Computed values

RbBr [Fm-3m] (on the lattice of KBr) was studied in PBE, where its total (electronic + ionic) dielectric constant equals 4.5. Experimentally, unstrained RbBr (Fm-3m) has a static permittivity of 4.7 (bulk).
Within vdW-DF2, Pb₂SnSe₂Te [P3m1] (at 1.5 GPa) is found to have a calculated minimum direct band gap of 0.633 eV.
Within PBEsol, a two-dimensional structure of VSSe is found to have a work function φ of 5.20 eV.
Hg₄S₂SeTe [P3m1] (P3m1 order with 30% unlike pairs) was studied in PBEsol, where its volume equals 28.6 Å^3/atom.
NiPtAsI [P3m1] was studied in PBE, where its electronic density of states near the Fermi level (within about 0.2 eV) equals 0.621 states/eV per atom and its mean Fermi speed equals 3.387 10⁵ m/s.
Within r2SCAN+rVV10, selenium monosulfide [P2] (at 1.5 GPa) is found to have a calculated band gap of 0.83 eV.
Within WC, Sr₂ZrTiO₆ [P4/mmm] (at 3 GPa) is found to have a conduction-band effective mass of 0.58 mₑ.
Rb₃KCr₂O₅ [C2/c] was studied in r²SCAN, where its magnetic moment equals 0.00 μB/atom.
B3 beryllium selenide (-1% uniaxial strain along [110]) was studied in GFN1-xTB (tight binding), where its strain energy Es equals 0.920 meV per atom and its uniaxial tensile stress (negative in compression) equals -1.761 GPa.
Within revTPSS, HfTi₂ZrN₄ [P3m1] (at 4.5 GPa) is found to have a calculated band gap of 0.00 eV.
Within r²SCAN, Ga4AlN2Sb3 [R3m] (remark: doubtful: it includes the strain energy of another functional's geometry) is found to have an E_form of 0.15 eV atom⁻¹.
Within MS2, CaCd2 [I4/mmm] is found to have an electronic density of states near the Fermi level (within about 0.2 eV) of 0.401 states/eV per atom and a mean Fermi speed of 8.332 10⁵ m/s.
CaMnGe₂O₇ [Ama2] was studied in PBE+U, where its magnetic moment equals 0.27 μB/atom.
Within LDA, CdPbO₂ [P4mm] is found to have a volume of 16.6 Å^3/atom.
Within LDA, galena (PbS) [Fm-3m] (at 1.5 GPa) is found to have a volume of 24.0 Å^3/atom. In experiments on PbS (Fm-3m) at ambient pressure, the volume is 26.06 Å³/atom (250 K, diffraction).
rutile stannic oxide [P4₂/mnm] (-3% uniaxial strain along [001]) was studied in rigid-ion Morse (force field), where its volume equals 11.8 Å^3/atom. Measurements on unstrained SnO2 (P42/mnm) find a volume of 11.97 Å³/atom (diffraction).
Within PBE, VCo₆Sn₂Ge₄ [P6/mmm] is found to have an a-axis lattice constant of 5.116 Å and a lattice constant c of 8.035 Å.
Within SevenNet-0 (machine-learned potential), KNbS₃ [R3m] is found to have an E_form of -0.97 eV atom⁻¹.
Within PBEsol, ordered AlP₀.₅As₀.₅ [R3m] (+2.4% biaxial strain in the (0001) plane) is found to have a calculated minimum direct band gap of 1.715 eV.
CoFe [Pmm2] was studied in MEAM (force field), where its volume equals 11.4 Å^3/atom. Experiment gives CoFe (Pm-3m) a volume of 11.66 Å³/atom (diffraction).
CdGeO2 [P4mm] was studied in rev-vdW-DF2, where its conduction-band effective mass equals 0.55 mₑ.
Ni2PtPd [C2/m] (-3% biaxial strain in the (001) plane) was studied in PBEsol, where its volume equals 12.5 Å^3/atom.
Within PBE, NbReGe₂Si₂ [Cm] (+1% biaxial strain in the (001) plane) is found to have an electronic density of states near the Fermi level (within about 0.2 eV) of 0.250 states/eV per atom.
Within PET-OMAD-S+D3(BJ) (machine-learned potential), NaTl₃Li₄S₄ [P4̄3m] is found to have a volume of 22.7 Å^3/atom.
Within PET-OMAD-S (machine-learned potential), YSc₂Al₃N₆ [C2/m] is found to have a volume of 10.4 Å^3/atom.
Co₂SiO₅ [Cmc2₁] was studied in PBE+U, where its magnetic moment equals 0.00 μB/atom.
rhombohedral bismuth triselenide [R3̄m] was studied in HSE06@PBE, where its calculated band gap equals 0.52 eV. When it is measured, the band gap is 0.27 eV (tetradymite, 298 K).
Cs₆OCl₄ [R3̄c] (+2% uniaxial strain along [0001]) was studied in PBEsol, where its strain energy Es equals 1.043 meV per atom and its uniaxial tensile stress (negative in compression) equals 0.445 GPa.
Within PBE, TlI-type thallous bromide is found to have a directionally averaged hole effective mass (harmonic mean) of 0.451 mₑ. Measurements on TlBr (cubic, Pm-3m) find a hole mass of 0.7 m_e (polaron).
Within GFN1-xTB (tight binding), ordered Ga₀.₅Al₀.₅P [P4̄m2] is found to have a C44 of 46.11 GPa.
GaInO₃ [R32] was studied in PBEsol, where its E_form equals -1.77 eV atom⁻¹.
In₈Te₃Se₃S₂ [P3m1] was studied in HSE06@PBE, where its calculated band gap equals 0.59 eV.